First-principles data

Calculations on cubic lithium fluoride LiF (Fm-3m, no. 225) (P = 10 GPa) with PET-OMat-S (machine-learned potential) yield a volume of 7 Å³/atom. In the lab, LiF (Fm-3m) at ambient pressure shows a volume of 8.17 Å³/atom (diffraction).